Task: estimate the r2SCAN result for AgAl in P2₁3.
Answer: V/N 17 A^3/atom
As measured, AgAl (R-3m) has a volume of 17.18 Å³/atom (diffraction).

Task: estimate the PBEsol result for Al₆NbPt₃Ta₂ in Cmmm.
Answer: V/N 15 A^3/atom